Relaxed structures from a DFT study of interstitial Cl in NbO2 (I41/a)

They can include metastable forms and reference structures, such as a clean host or a free molecule. Learned potentials proposed many of the starting structures, and made any amorphous part.

A periodic cell (ClNb32O64, charge +7), relaxed in DD-RSH-CAM with forces of up to 0.15 eV/Å left:
97
Lattice="-6.8629 -6.8629 -2.9952 -6.8629 6.8629 -2.9952 0 0 -11.981" pbc="T T T"
O -12.005 0.114 -16.48
Nb -8.804 -1.722 -15.119
O -10.661 -1.763 -14.986
O -10.098 1.665 -15.007
Nb -8.672 4.684 -15.006
Nb -8.467 1.747 -13.847
Nb -5.164 4.998 -13.685
O -8.444 -0.411 -13.565
O -5.122 -3.683 -13.512
O -8.483 -3.067 -13.518
Nb -5.116 -1.584 -13.504
O -12.18 0.335 -13.495
O -5.028 0.344 -13.495
O -5.053 2.976 -13.481
Nb -12.09 -1.486 -13.401
O -8.535 3.661 -13.352
Nb -5.263 -5.192 -12.195
Nb -8.435 -1.838 -12.163
O -10.507 -1.636 -12.075
Cl -10.041 1.317 -12.057
O -6.51 5.083 -12.071
O -7.25 -5.175 -12.028
O -3.731 -1.854 -12.015
O -6.466 -1.702 -12.038
O -7.166 1.623 -11.954
O -3.138 1.651 -11.93
Nb -5.123 1.727 -11.839
Nb -8.45 5.084 -11.787
Nb -11.935 -1.684 -10.68
Nb -1.593 1.304 -10.65
O -5.246 -3.789 -10.603
O -8.647 -3.07 -10.619
O -1.652 -0.532 -10.592
O -5.133 0.283 -10.522
O -12.089 0.465 -10.469
O -5.175 3.021 -10.528
O -8.467 3.577 -10.464
O -8.459 -0.39 -10.447
Nb -8.205 1.641 -10.321
Nb -5.139 -1.827 -10.241
O -2.986 1.691 -9.233
O -7.37 -5.188 -9.098
O -3.579 -1.816 -9.056
O -6.725 -1.766 -9.006
O -10.613 -1.614 -9.048
Nb -5.463 -4.7 -8.904
Nb -8.671 -1.491 -8.865
O -9.632 1.604 -8.922
O -7.07 1.683 -8.871
O -6.643 5.168 -8.882
Nb -4.892 1.635 -8.769
Nb -5.142 -2 -7.65
O -1.796 -0.178 -7.556
O -5.038 0.07 -7.553
O -11.909 0.341 -7.559
O -8.721 -3.011 -7.507
Nb -2.022 1.806 -7.529
O -5.051 3.278 -7.534
O -8.546 3.812 -7.456
Nb -8.322 -4.881 -7.382
Nb -11.955 -1.604 -7.365
O -8.547 -0.327 -7.424
O -6.475 -3.962 -7.29
O -4.32 -3.875 -7.335
Nb -8.539 1.92 -7.298
Nb -1.731 -1.683 -6.185
Nb -4.931 1.66 -6.248
Nb -5.192 -5.115 -6.08
O -7.068 1.719 -6.089
Nb -8.326 5.387 -6.066
O -10.475 -1.73 -6.015
O -9.931 1.699 -6.029
O -6.462 5.217 -6.016
O -6.488 -1.678 -5.896
O -3.706 -1.724 -5.92
O -7.224 -5.517 -5.828
Nb -8.462 -1.706 -5.778
Nb -11.935 1.67 -5.825
O -2.962 1.782 -5.805
O -8.585 3.803 -4.769
O -5.091 -3.786 -4.557
O -8.487 -3.258 -4.457
Nb -5.051 -1.81 -4.541
O -1.692 -0.314 -4.512
O -4.999 0.301 -4.5
O -5.012 3.113 -4.468
O -8.534 -0.223 -4.446
Nb -8.496 1.833 -4.369
Nb -4.956 1.705 -3.224
O -7.01 -5.185 -3.083
O -6.888 1.689 -3.058
O -6.653 4.997 -3.085
O -6.342 -1.714 -3.005
O -3.812 -1.706 -3.012
O -2.936 1.71 -3.024
O -1.766 -0.489 -1.481
Nb -1.677 1.615 -1.325

A periodic cell (ClNb32O64, charge +5), relaxed in DD-RSH-CAM with forces of up to 0.15 eV/Å left:
97
Lattice="-6.8629 -6.8629 -2.9952 -6.8629 6.8629 -2.9952 0 0 -11.981" pbc="T T T"
O -12.008 0.079 -16.48
Nb -8.632 5.064 -15.189
O -10.539 -1.723 -14.957
O -10.111 1.661 -15.034
Nb -8.682 -1.681 -14.853
O -7.117 1.828 -14.897
O -11.995 0.296 -13.686
Nb -8.673 1.859 -13.669
Nb -8.127 -5.271 -13.552
O -5.243 -3.581 -13.565
Nb -5.109 5.039 -13.634
O -8.349 -3.198 -13.512
O -8.485 -0.179 -13.45
O -5.392 0.446 -13.544
O -8.549 3.727 -13.363
Nb -5.048 -1.704 -13.258
Nb -11.981 -1.604 -13.255
O -5.138 3.038 -13.35
Nb -5.285 -5.205 -12.276
Nb -8.497 -1.713 -12.186
Nb -11.925 1.266 -11.991
O -10.029 1.583 -11.977
Nb -5.491 1.642 -12.004
O -2.802 1.941 -11.987
O -3.568 -2.552 -11.91
O -10.394 -1.769 -11.906
O -7.336 1.74 -11.947
O -6.505 5.108 -11.911
O -7.206 -5.175 -11.837
O -6.519 -1.709 -11.813
Nb -8.366 5.144 -11.847
Cl -3.923 -0.226 -11.589
Nb -12.006 -1.621 -10.681
Nb -5.078 -2.228 -10.557
O -8.723 3.669 -10.551
O -8.499 -3.109 -10.487
O -8.557 -0.317 -10.48
O -1.506 -0.291 -10.493
O -5.033 3.203 -10.543
O -5.22 -4.042 -10.441
Nb -8.56 -5.003 -10.288
O -11.97 0.321 -10.255
Nb -8.695 1.568 -10.328
O -5.599 0.886 -10.206
O -2.987 1.812 -9.063
O -7.068 -5.302 -8.962
O -10.577 -1.715 -8.969
O -3.861 -1.719 -8.971
Nb -4.803 2.074 -9.015
O -6.746 5.174 -8.973
O -6.43 -1.773 -8.941
Nb -8.711 -1.733 -8.854
O -10.006 1.702 -8.937
O -7.506 1.875 -8.946
Nb -5.151 -1.367 -7.594
O -1.839 -0.197 -7.591
O -5.143 0.495 -7.576
O -5.137 -3.976 -7.495
O -8.543 -0.198 -7.544
O -12.004 0.331 -7.507
O -5.2 3.167 -7.477
O -8.7 3.809 -7.509
O -8.539 -3.245 -7.45
Nb -11.991 -1.559 -7.313
Nb -8.676 1.918 -7.34
Nb -8.46 -1.687 -6.198
Nb -1.807 -1.684 -6.195
O -6.439 -1.694 -6.073
O -3.875 -1.682 -6.067
O -7.214 1.724 -6.091
O -3.276 1.749 -6.055
O -7.224 -5.139 -6.026
Nb -5.332 -4.979 -6.001
O -10.456 -1.766 -5.972
O -10.029 1.707 -5.974
O -6.534 5.207 -6.012
Nb -8.396 5.182 -5.868
Nb -5.245 1.797 -5.82
Nb -1.752 1.586 -4.676
O -8.495 3.6 -4.673
Nb -8.721 -4.933 -4.55
O -8.493 -0.304 -4.558
O -5.127 -3.738 -4.526
O -8.463 -3.035 -4.548
O -1.813 -0.319 -4.475
O -5.161 0.256 -4.55
O -5.173 3.278 -4.548
Nb -5.118 -1.738 -4.32
Nb -8.585 1.604 -4.344
O -7.164 -5.177 -3.284
Nb -5.17 1.754 -3.169
O -6.457 -1.673 -3.041
O -3.77 -1.669 -3.026
O -3.168 1.76 -2.986
O -6.651 5.013 -2.953
Nb -5.24 -5.189 -2.831
O -1.753 -0.22 -1.54

A periodic cell (ClNb32O64, charge +4, net moment 1 μB), relaxed in DD-RSH-CAM with forces of up to 0.18 eV/Å left:
97
Lattice="-6.8629 -6.8629 -2.9952 -6.8629 6.8629 -2.9952 0 0 -11.981" pbc="T T T"
O -12.024 0.089 -16.487
Nb -8.534 5.111 -15.208
O -10.144 1.749 -15.074
O -10.542 -1.732 -14.978
Nb -8.673 -1.684 -14.868
O -7.078 1.762 -14.901
O -11.993 0.302 -13.69
Nb -8.668 1.886 -13.696
O -5.255 -3.583 -13.605
O -8.382 -3.22 -13.555
Nb -5.063 5.018 -13.641
Nb -8.196 -5.269 -13.519
O -8.52 -0.177 -13.492
O -5.098 3.054 -13.455
O -8.627 3.784 -13.455
O -5.151 0.336 -13.448
Nb -5.133 -1.685 -13.293
Nb -11.973 -1.604 -13.258
Nb -5.299 -5.207 -12.275
Nb -8.525 -1.705 -12.21
O -7.305 1.866 -12.164
O -2.995 1.887 -12.058
O -3.622 -2.049 -11.983
Nb -11.826 1.279 -11.991
O -9.982 1.566 -12.031
Nb -5.268 1.706 -11.955
O -10.399 -1.762 -11.9
Nb -8.348 5.102 -11.85
O -6.496 5.089 -11.932
O -7.235 -5.186 -11.84
O -6.577 -1.712 -11.82
Nb -11.987 -1.641 -10.679
Nb -5.125 -2.215 -10.587
O -1.464 -0.309 -10.555
Cl -4.1 0.061 -10.586
O -5.168 -4.027 -10.467
O -8.487 -3.09 -10.473
O -8.564 -0.299 -10.45
O -5.074 3.241 -10.475
O -8.594 3.612 -10.512
O -6.256 1.052 -10.353
Nb -8.178 1.568 -10.417
Nb -8.588 -4.983 -10.288
O -11.937 0.308 -10.248
O -7.058 -5.299 -8.999
O -6.42 -1.775 -8.97
O -10.572 -1.734 -8.963
O -9.897 1.707 -8.963
Nb -4.913 1.899 -9.047
O -3.02 1.889 -9.01
O -6.72 5.175 -8.952
O -3.81 -1.925 -8.868
Nb -8.701 -1.714 -8.868
O -7.403 1.982 -8.714
Nb -5.113 -1.506 -7.597
O -1.824 -0.239 -7.587
O -5.144 0.391 -7.612
O -5.142 3.115 -7.552
O -5.139 -3.952 -7.482
O -8.522 -3.245 -7.472
O -8.533 -0.201 -7.516
O -11.996 0.316 -7.508
Nb -8.852 1.922 -7.453
O -8.749 3.855 -7.452
Nb -11.954 -1.584 -7.33
Nb -8.428 -1.697 -6.212
Nb -1.781 -1.71 -6.194
O -6.434 -1.756 -6.065
O -7.244 1.736 -6.053
O -7.208 -5.15 -6.014
Nb -5.335 -5.021 -6.019
O -10.431 -1.774 -5.987
O -3.856 -1.722 -6.038
O -3.275 1.707 -6.035
O -6.512 5.186 -6.009
O -10.053 1.688 -5.922
Nb -5.336 1.762 -5.858
Nb -8.376 5.176 -5.891
Nb -1.735 1.584 -4.714
O -8.547 3.624 -4.652
Nb -8.77 -4.946 -4.552
O -8.518 -0.314 -4.56
O -5.154 0.219 -4.581
O -5.156 3.237 -4.556
O -5.106 -3.777 -4.535
O -8.496 -3.067 -4.544
O -1.787 -0.333 -4.491
Nb -8.59 1.598 -4.363
Nb -5.093 -1.763 -4.331
O -7.223 -5.175 -3.273
Nb -5.166 1.719 -3.192
O -6.489 -1.677 -3.084
O -3.798 -1.684 -3.009
O -3.143 1.748 -3.028
O -6.598 5.004 -2.951
Nb -5.28 -5.195 -2.834
O -1.798 -0.221 -1.531

A periodic cell (ClNb32O64, charge +1), relaxed in DD-RSH-CAM with forces of up to 0.22 eV/Å left:
97
Lattice="-6.8629 -6.8629 -2.9952 -6.8629 6.8629 -2.9952 0 0 -11.981" pbc="T T T"
O -11.844 0.178 -16.521
Nb -8.591 -2.027 -15.067
Nb -8.554 5.056 -15.079
O -10.511 -1.753 -14.913
O -7.034 1.587 -14.927
O -10.065 1.657 -14.924
Nb -8.57 -4.789 -13.705
Nb -5.089 -1.565 -13.699
Nb -12.036 -1.569 -13.618
Nb -8.549 1.729 -13.619
O -5.178 -3.639 -13.479
O -5.105 3.093 -13.498
O -8.501 3.603 -13.464
O -8.55 -0.389 -13.37
O -12.049 0.317 -13.449
O -5.122 0.319 -13.422
O -8.592 -2.909 -13.282
Nb -5.166 4.976 -13.315
O -3.786 -1.999 -12.284
Nb -5.245 -5.131 -12.15
O -9.964 1.685 -11.961
O -3.259 1.734 -11.956
O -7.128 -4.944 -11.902
O -10.675 -1.701 -11.92
O -6.43 -1.677 -11.949
Nb -8.279 -1.522 -11.874
O -7.192 1.662 -11.941
O -6.661 4.968 -11.894
Nb -11.875 1.716 -11.784
Nb -5.273 1.702 -11.789
O -5.009 -3.738 -10.481
O -8.596 -3.042 -10.534
Nb -4.729 -1.856 -10.531
O -2.914 -1.149 -10.478
O -8.603 -0.282 -10.45
Cl -0.777 -0.12 -10.482
O -5.15 0.182 -10.465
O -8.579 3.666 -10.521
O -12.04 0.192 -10.445
O -5.116 3.214 -10.421
Nb -8.558 -5.014 -10.341
Nb -8.592 1.741 -10.269
O -6.481 -1.723 -9.229
Nb -4.991 1.689 -9.147
O -7.063 -5.132 -9.047
O -10.683 -1.734 -8.979
O -7.067 1.745 -8.958
O -3.071 1.728 -9.033
O -6.512 5.117 -8.966
Nb -1.858 -1.72 -8.864
O -10.112 1.751 -8.944
Nb -8.46 -1.708 -8.803
O -4.006 -1.905 -8.702
Nb -8.586 1.884 -7.623
Nb -5.149 4.974 -7.646
O -8.6 -3.299 -7.504
Nb -5.598 -1.596 -7.519
O -1.677 -0.215 -7.546
O -8.615 -0.098 -7.516
O -12 0.317 -7.462
O -5.243 0.275 -7.489
O -5.149 3.076 -7.455
O -8.551 3.847 -7.49
O -5.314 -3.644 -7.425
Nb -11.879 -1.58 -7.442
Nb -8.493 -1.696 -6.289
Nb -5.315 -5.164 -6.149
Nb -1.961 -1.674 -6.115
O -3.236 1.672 -6.084
O -7.223 -5.187 -5.965
O -10.624 -1.742 -6.043
O -3.793 -1.702 -6.002
O -7.193 1.696 -5.991
O -9.918 1.79 -5.971
O -6.469 5.147 -5.972
O -6.557 -1.722 -5.832
Nb -11.863 1.722 -5.812
Nb -5.274 1.684 -5.812
Nb -8.439 5.135 -5.782
O -8.624 -3.07 -4.733
Nb -1.726 1.59 -4.664
O -5.134 0.152 -4.56
O -5.074 -3.753 -4.545
O -8.593 -0.403 -4.491
O -1.677 -0.356 -4.525
O -5.113 3.172 -4.505
O -8.45 3.591 -4.509
Nb -8.565 -5.008 -4.282
Nb -5.119 -1.883 -4.317
Nb -8.563 1.517 -4.327
Nb -4.992 1.661 -3.162
O -6.953 -4.956 -3.101
O -6.474 5.01 -3.116
O -6.672 -1.768 -2.97
O -3.561 -1.679 -3.029
O -3.098 1.636 -2.975
O -1.651 -0.24 -1.403

A periodic cell (ClNb32O64, charge -1), relaxed in DD-RSH-CAM with forces of up to 0.11 eV/Å left:
97
Lattice="-6.8629 -6.8629 -2.9952 -6.8629 6.8629 -2.9952 0 0 -11.981" pbc="T T T"
O -11.942 0.186 -16.423
O -7.054 1.565 -15.056
O -7.002 -5.148 -15.029
O -10.589 -1.72 -14.999
O -10.063 1.754 -14.972
Nb -8.73 -1.833 -14.85
Nb -5.186 -1.523 -13.685
Nb -8.576 1.472 -13.705
Nb -5.117 5.048 -13.726
O -11.911 0.355 -13.477
O -5.204 0.383 -13.523
O -4.94 3.1 -13.488
Cl -7.516 3.624 -13.488
O -5.129 -3.611 -13.434
O -8.541 -3.303 -13.377
O -8.507 -0.35 -13.364
Nb -12.04 -1.555 -13.275
O -3.831 -1.437 -12.212
Nb -5.283 -5.137 -12.128
Nb -1.792 -1.669 -12.077
O -9.914 1.709 -12.05
O -7.17 -5.179 -11.967
Nb -8.367 -1.833 -12.049
O -6.454 -1.75 -11.985
O -10.432 -1.741 -11.977
O -3.196 1.651 -12.024
O -7.13 1.551 -11.933
Nb -11.842 1.74 -11.813
Nb -5.235 1.714 -11.811
Nb -8.553 5.162 -11.821
O -6.606 5.306 -11.773
Nb -1.674 1.591 -10.687
O -5.169 -3.76 -10.489
O -8.518 -3.137 -10.471
Nb -4.725 -1.873 -10.482
O -8.545 -0.355 -10.491
O -11.976 0.213 -10.455
O -5.053 0.201 -10.486
O -5.118 3.244 -10.522
O -8.598 3.614 -10.525
O -2.884 -2.473 -10.438
O -1.684 -0.28 -10.412
Nb -8.562 -5.067 -10.312
Nb -8.548 1.553 -10.333
O -6.44 -1.711 -9.199
Nb -4.983 1.726 -9.155
O -7.019 -5.216 -9.034
O -10.539 -1.718 -8.953
O -3.093 1.715 -8.964
O -10.082 1.763 -8.987
O -7.039 1.778 -8.99
O -6.652 5.15 -8.948
Nb -8.485 -1.725 -8.785
O -3.978 -1.504 -8.729
Nb -8.564 1.82 -7.685
Nb -5.08 5.016 -7.643
O -5.212 -3.593 -7.491
O -8.517 -3.334 -7.481
Nb -5.545 -1.519 -7.498
O -1.757 -0.209 -7.486
O -11.929 0.395 -7.498
O -5.118 3.104 -7.467
O -8.589 3.788 -7.473
Nb -11.94 -1.517 -7.417
O -8.55 -0.109 -7.445
O -5.299 0.375 -7.446
Nb -5.252 -5.122 -6.169
Nb -8.438 -1.748 -6.237
O -10.474 -1.686 -6.056
Nb -1.933 -1.742 -6.136
O -7.163 -5.176 -5.994
O -3.811 -1.709 -5.998
O -3.228 1.707 -6.02
O -9.942 1.752 -5.992
O -7.202 1.754 -5.959
O -6.491 5.146 -5.99
O -6.506 -1.723 -5.81
Nb -11.841 1.736 -5.808
Nb -5.274 1.746 -5.802
Nb -8.429 5.113 -5.816
Nb -1.682 1.552 -4.676
O -5.115 -3.766 -4.487
O -8.585 -3.145 -4.526
O -8.626 -0.385 -4.53
O -1.719 -0.386 -4.483
O -5.114 0.2 -4.54
O -5.176 3.254 -4.456
Nb -8.571 1.487 -4.37
O -8.536 3.657 -4.434
Nb -8.535 -5.063 -4.339
Nb -5.127 -1.858 -4.291
Nb -4.943 1.716 -3.159
O -6.705 -1.733 -3.061
O -6.614 5.407 -3.123
O -3.614 -1.722 -2.967
O -3.057 1.662 -3.026
O -1.667 -0.211 -1.597

A periodic cell (ClNb32O64, net moment 1 μB), relaxed in DD-RSH-CAM with forces of up to 0.13 eV/Å left:
97
Lattice="-6.8629 -6.8629 -2.9952 -6.8629 6.8629 -2.9952 0 0 -11.981" pbc="T T T"
O -11.951 0.18 -16.425
O -10.596 -1.736 -14.995
O -10.12 1.752 -14.95
Nb -8.723 -1.851 -14.817
Nb -5.201 -1.541 -13.698
Nb -8.604 1.547 -13.706
Nb -5.15 5.038 -13.661
O -5.164 -3.617 -13.46
O -8.455 -0.359 -13.476
O -11.936 0.347 -13.474
O -5.184 0.353 -13.506
O -4.93 3.071 -13.461
Cl -7.484 3.62 -13.503
O -8.518 -3.305 -13.347
Nb -12.007 -1.552 -13.296
Nb -5.273 -5.143 -12.152
O -3.857 -1.516 -12.189
Nb -8.353 -1.784 -12.081
O -7.178 -5.179 -11.951
O -10.418 -1.724 -11.97
Nb -1.842 -1.696 -11.97
O -3.179 1.6 -12.035
O -9.942 1.676 -12.006
O -6.439 -1.743 -11.94
O -7.126 1.546 -11.914
Nb -11.844 1.719 -11.796
Nb -5.235 1.695 -11.816
Nb -8.501 5.183 -11.829
O -6.557 5.318 -11.827
Nb -1.656 1.625 -10.709
O -5.189 -3.741 -10.462
Nb -4.754 -1.889 -10.471
O -8.533 -0.355 -10.464
O -5.049 0.187 -10.456
O -5.118 3.239 -10.543
O -8.575 3.628 -10.546
O -8.506 -3.093 -10.437
O -2.878 -2.485 -10.398
O -1.692 -0.264 -10.421
O -11.984 0.193 -10.418
Nb -8.552 -5.025 -10.332
Nb -8.536 1.564 -10.324
Nb -4.968 1.742 -9.161
O -6.422 -1.702 -9.057
O -7.037 -5.216 -9.022
O -10.533 -1.711 -8.954
O -3.081 1.734 -8.969
O -10.068 1.764 -8.984
O -7.034 1.802 -8.975
O -6.649 5.137 -8.968
Nb -8.632 -1.715 -8.807
O -3.915 -1.508 -8.694
Nb -8.558 1.808 -7.672
Nb -5.091 5.028 -7.679
O -5.191 -3.617 -7.477
O -8.54 -3.296 -7.463
Nb -5.412 -1.49 -7.486
O -1.736 -0.207 -7.475
O -11.915 0.368 -7.526
O -5.267 0.403 -7.45
O -5.107 3.129 -7.455
O -8.584 3.809 -7.469
O -8.53 -0.139 -7.437
Nb -11.981 -1.533 -7.349
Nb -5.258 -5.129 -6.157
Nb -8.508 -1.73 -6.186
Nb -1.897 -1.736 -6.171
O -7.19 -5.206 -6.007
O -10.5 -1.693 -5.987
O -3.791 -1.716 -6.015
O -3.224 1.711 -6.038
O -9.95 1.755 -6.009
O -7.199 1.772 -5.97
O -6.507 5.149 -5.996
O -6.517 -1.719 -5.891
Nb -8.405 5.14 -5.944
Nb -11.85 1.725 -5.821
Nb -5.279 1.758 -5.805
Nb -1.705 1.601 -4.686
O -5.097 0.196 -4.57
O -5.121 -3.767 -4.507
O -8.592 -3.163 -4.549
O -8.63 -0.365 -4.486
O -1.714 -0.401 -4.49
O -5.143 3.27 -4.486
O -8.541 3.799 -4.518
Nb -8.557 -5.051 -4.388
Nb -5.135 -1.848 -4.313
Nb -8.578 1.525 -4.344
O -7.012 -5.196 -3.111
O -6.706 -1.779 -3.097
O -6.997 1.552 -3.095
Nb -5.002 1.709 -3.15
O -6.635 5.411 -3.093
O -3.647 -1.737 -2.984
O -3.055 1.631 -3.034
O -1.712 -0.35 -1.595

A periodic cell (ClNb32O64, charge +2, net moment 1 μB), relaxed in DD-RSH-CAM:
97
Lattice="-6.8629 -6.8629 -2.9952 -6.8629 6.8629 -2.9952 0 0 -11.981" pbc="T T T"
O -11.832 0.189 -16.518
Nb -8.577 -2.039 -15.048
O -10.06 1.69 -14.957
O -7.062 1.656 -14.955
O -10.487 -1.737 -14.916
Nb -8.569 5.044 -14.852
Nb -8.597 -4.779 -13.723
Nb -5.082 -1.568 -13.686
Nb -12.025 -1.574 -13.634
Nb -8.567 1.58 -13.641
O -5.176 -3.628 -13.468
O -12.037 0.312 -13.461
O -5.083 3.083 -13.511
O -8.556 -0.403 -13.363
O -5.15 0.326 -13.428
O -8.633 3.552 -13.446
O -8.578 -2.909 -13.28
Nb -5.126 4.966 -13.339
O -3.783 -1.971 -12.238
Nb -5.256 -5.127 -12.149
O -9.968 1.665 -11.959
O -7.21 1.695 -11.963
O -3.268 1.72 -11.989
O -6.637 4.968 -11.958
O -7.14 -4.954 -11.899
O -10.648 -1.704 -11.932
O -6.443 -1.689 -11.934
Nb -8.29 -1.577 -11.789
Nb -11.875 1.713 -11.783
Nb -5.287 1.706 -11.794
O -5.029 -3.745 -10.484
O -8.597 -3.069 -10.524
Nb -4.757 -1.859 -10.509
O -2.943 -1.025 -10.454
Cl -0.758 -0.064 -10.5
O -5.177 0.193 -10.474
O -8.6 3.734 -10.5
Nb -8.562 -5.136 -10.36
O -8.591 -0.262 -10.441
O -12.032 0.189 -10.437
O -5.114 3.224 -10.428
Nb -8.595 1.81 -10.305
O -6.481 -1.716 -9.226
O -7.067 -5.174 -9.057
Nb -5.001 1.694 -9.15
Nb -1.809 -1.755 -9.03
O -10.668 -1.731 -8.964
O -3.076 1.729 -9.049
O -10.106 1.759 -8.959
O -7.077 1.76 -8.97
O -6.493 5.126 -8.956
Nb -8.47 -1.708 -8.819
O -4.003 -1.923 -8.715
Nb -5.118 4.978 -7.659
O -1.714 -0.28 -7.578
Nb -8.593 1.848 -7.642
O -8.583 -3.308 -7.498
Nb -5.582 -1.594 -7.52
O -8.604 -0.099 -7.514
O -12.003 0.317 -7.456
O -5.249 0.284 -7.49
O -5.137 3.073 -7.451
O -5.326 -3.648 -7.43
Nb -11.89 -1.576 -7.434
O -8.529 3.858 -7.431
Nb -8.482 -1.704 -6.295
Nb -5.318 -5.161 -6.148
O -10.6 -1.74 -6.056
O -3.23 1.653 -6.073
O -7.226 -5.2 -5.954
O -3.785 -1.692 -5.994
Nb -1.951 -1.666 -6.016
O -7.208 1.721 -5.982
O -9.914 1.811 -5.974
O -6.447 5.139 -5.974
O -6.549 -1.725 -5.837
Nb -11.873 1.735 -5.814
Nb -5.282 1.695 -5.811
Nb -8.407 5.139 -5.834
O -8.617 -3.078 -4.739
Nb -1.72 1.616 -4.681
O -5.148 0.157 -4.57
O -5.071 -3.744 -4.55
O -8.587 -0.397 -4.502
O -5.113 3.173 -4.499
O -8.467 3.753 -4.513
O -1.641 -0.368 -4.429
Nb -8.57 1.478 -4.356
Nb -8.57 -4.986 -4.302
Nb -5.114 -1.872 -4.304
Nb -4.988 1.657 -3.16
O -6.961 -4.943 -3.117
O -6.459 5.017 -3.059
O -6.668 -1.748 -2.966
O -3.559 -1.675 -3.019
O -3.094 1.624 -2.984
O -1.644 -0.39 -1.458

A periodic cell (ClNb32O64, charge +6, net moment 1 μB), relaxed in DD-RSH-CAM with forces of up to 0.13 eV/Å left:
97
Lattice="-6.8629 -6.8629 -2.9952 -6.8629 6.8629 -2.9952 0 0 -11.981" pbc="T T T"
O -12.005 0.083 -16.475
Nb -8.545 5.171 -15.201
O -10.126 1.767 -15.078
O -10.538 -1.749 -14.988
Nb -8.677 -1.725 -14.871
O -7.111 1.779 -14.907
O -11.939 0.305 -13.679
Nb -8.673 1.78 -13.674
Nb -5.055 5.014 -13.657
O -5.237 -3.587 -13.602
Nb -8.189 -5.256 -13.501
O -8.406 -3.254 -13.542
O -8.516 -0.177 -13.524
O -5.182 0.354 -13.452
O -8.623 3.815 -13.468
O -5.128 3.059 -13.444
Nb -5.128 -1.675 -13.333
Nb -11.961 -1.618 -13.262
Nb -5.305 -5.211 -12.276
Nb -8.503 -1.73 -12.244
O -7.365 1.932 -12.128
O -3.004 1.904 -12.079
O -3.616 -2.03 -11.995
Nb -11.843 1.283 -11.978
Nb -8.328 4.996 -12.003
O -10.388 -1.74 -11.914
O -9.909 1.561 -11.927
Nb -5.309 1.716 -11.94
O -6.493 5.081 -11.947
O -7.229 -5.197 -11.819
O -6.559 -1.723 -11.838
Nb -11.981 -1.669 -10.691
O -8.464 -3.077 -10.643
Nb -5.119 -2.212 -10.593
Cl -4.105 0.08 -10.611
O -5.112 -4.023 -10.473
O -1.482 -0.336 -10.474
O -5.113 3.223 -10.483
O -8.553 3.931 -10.481
O -8.523 -0.414 -10.422
O -6.306 0.986 -10.378
Nb -8.259 1.41 -10.416
Nb -8.598 -5.001 -10.256
O -11.901 0.296 -10.252
O -6.994 -5.293 -8.975
Nb -8.683 -2.062 -8.996
O -10.519 -1.852 -8.986
O -6.428 -1.881 -8.973
O -9.824 1.673 -8.99
Nb -4.958 1.864 -9.042
O -6.727 5.239 -8.977
O -3.825 -1.914 -8.902
O -3.058 1.856 -8.943
O -7.396 1.961 -8.728
Nb -8.589 -5.042 -7.741
Nb -5.108 -1.548 -7.605
O -1.807 -0.383 -7.559
O -5.19 0.344 -7.627
O -5.193 3.114 -7.568
O -5.102 -3.968 -7.467
O -8.503 -0.487 -7.536
O -11.985 0.3 -7.522
Nb -8.796 2.035 -7.463
O -8.771 3.928 -7.491
O -8.493 -3.08 -7.311
Nb -11.958 -1.609 -7.333
O -7.307 1.701 -6.091
O -6.542 5.22 -6.051
O -7.208 -5.138 -6.033
Nb -5.345 -5.049 -6.008
O -10.429 -1.76 -6.015
O -6.433 -1.751 -6.021
O -3.865 -1.686 -6.026
Nb -8.392 -1.523 -6.029
Nb -1.788 -1.489 -6.016
O -10.017 1.667 -5.953
O -3.361 1.704 -6.048
Nb -5.303 1.738 -5.86
Nb -8.384 5.237 -5.865
O -5.224 3.245 -4.585
O -8.538 3.671 -4.636
O -5.075 -3.788 -4.53
O -8.482 -3.045 -4.545
O -8.506 -0.312 -4.524
O -1.809 -0.289 -4.518
O -5.206 0.218 -4.543
Nb -8.597 1.718 -4.378
Nb -5.096 -1.778 -4.328
O -7.229 -5.187 -3.26
Nb -5.17 1.73 -3.188
O -6.502 -1.703 -3.082
O -3.772 -1.662 -3.013
O -3.155 1.781 -3.046
O -6.61 5.047 -2.943
Nb -5.279 -5.207 -2.838
Nb -1.922 1.92 -1.563
O -1.796 -0.171 -1.526
